Computed values

| Formula | Space group | Case | lab value | Functional | Remark | Highest optical phonon frequency at Γ [cm⁻¹] |
|---|---|---|---|---|---|---|
| Co2NiCdN | P4/mmm | on the lattice of Co2NiZnN | - | PBEsol | without LO-TO splitting | 617 |
| orthorhombic AuC2N3 | Cmcm, orthorhombic | under biaxial strain of +2.4% in the (001) plane | - | rVV10 | without LO-TO splitting | 2346 |
| tetragonal FeCa2O2F2 | I4/mmm, tetragonal | - | - | PBEsol | doubtful; without LO-TO splitting | 609 |
| tetragonal InSr2 | I4/mmm, tetragonal | - | - | PET-MAD-S 1.6 (machine-learned potential) | without LO-TO splitting | 101 |
| rhombohedral ordered In0.75Ga0.25Se0.75S0.25 | R3m, rhombohedral | [1-100]–[0001] shear strain: +3% | - | HSE06+D3(BJ) | without LO-TO splitting | 287 |
| orthorhombic Al4PtNi3 | Pmmm, orthorhombic | fixed Ru3PtAl4 cell | - | PET-OMat-S (machine-learned potential) | without LO-TO splitting | 299 |
| AuCuSb | F-43m | - | - | HSE06 | without LO-TO splitting | 146 |
| CrTiCoSi | F-43m | - | - | PBEsol | without LO-TO splitting | 333 |
| InBiSe | P21/m | - | - | LDA | without LO-TO splitting | 208 |
| K2LiAgThO4 | Cm | - | - | HSE06 | without LO-TO splitting | 626 |
| monoclinic CdMg2N2 | C2/m, monoclinic | - | - | r2SCAN | without LO-TO splitting | 633 |
| orthorhombic AlGaHgSc | Pmmm, orthorhombic | - | - | r2SCAN | without LO-TO splitting | 284 |
| tetragonal ordered Hg0.2Zn0.8Te | I-4m2, tetragonal | under 6 GPa | - | PBEsol | without LO-TO splitting | 219 |
| MgSc2CSn | P4/mmm | - | - | PBEsol | without LO-TO splitting | 601 |
| W2ZnO4 | Fd-3m | - | - | PBEsol | without LO-TO splitting | 754 |
| rhombohedral ordered In0.2Ga0.4Al0.4P | R3m, rhombohedral | - | - | r2SCAN | without LO-TO splitting | 460 |
| triclinic WNbMo8 | P-1, triclinic | fixed Mo8CrW cell | - | r2SCAN | without LO-TO splitting | 294 |
| orthorhombic Lu4PbBaO8 | Amm2, orthorhombic | - | - | r2SCAN | without LO-TO splitting | 582 |
| tetragonal Sn2ZnY | P4/nmm, tetragonal | under biaxial strain of -1% in the (001) plane | - | MACE-MPA-0 (machine-learned potential) | without LO-TO splitting | 175 |
| monoclinic Pd2Cl5F3 | Cm, monoclinic | - | - | PBEsol | without LO-TO splitting | 607 |
| SnCdHgZnS4 | Pm | - | - | PBEsol | without LO-TO splitting | 316 |
| Li3CuCl4 | R3m | - | - | PET-OMat-S (machine-learned potential) | without LO-TO splitting | 399 |
| rhombohedral CuCdBa2 | R3m, rhombohedral | fixed Ba2AgCu cell | - | HSE06 | without LO-TO splitting | 135 |
| trigonal GaIn5P6 | P3m1, trigonal | - | - | r2SCAN | without LO-TO splitting | 362 |
| epsilon1-Cu3Ge | - | under biaxial strain of -0.75% in the (001) plane | - | PET-OMat-S (machine-learned potential) | without LO-TO splitting | 243 |
| tetragonal Ga2ZnSe4 | P-42m, tetragonal | - | Ga2ZnSe4 (alloy, I-42m): highest zone-centre phonon = 265.3 cm⁻¹ (Raman) | MACE-MPA-0 (machine-learned potential) | without LO-TO splitting | 236 |
| tetragonal ordered Cd0.25Mg0.75O | P-4m2, tetragonal | - | - | HSE06 | without LO-TO splitting | 640 |
| orthorhombic CdLi2GeS2Te2 | Fmm2, orthorhombic | - | - | HSE06 | without LO-TO splitting | 376 |
| rhombohedral ordered Cd0.6Zn0.4Se0.4Te0.6 | R3m, rhombohedral | under biaxial strain of +1.5% in the (0001) plane | - | PET-OMat-S (machine-learned potential) | without LO-TO splitting | 203 |
| tetragonal SnY2La | P4mm, tetragonal | - | - | r2SCAN | without LO-TO splitting | 157 |
| In3Al2As5 | R3m | - | - | SevenNet-l3i5+D3(BJ) (machine-learned potential) | without LO-TO splitting | 347 |
| InWN3 | R3c | on the lattice of YWN3 | - | r2SCAN | without LO-TO splitting | 922 |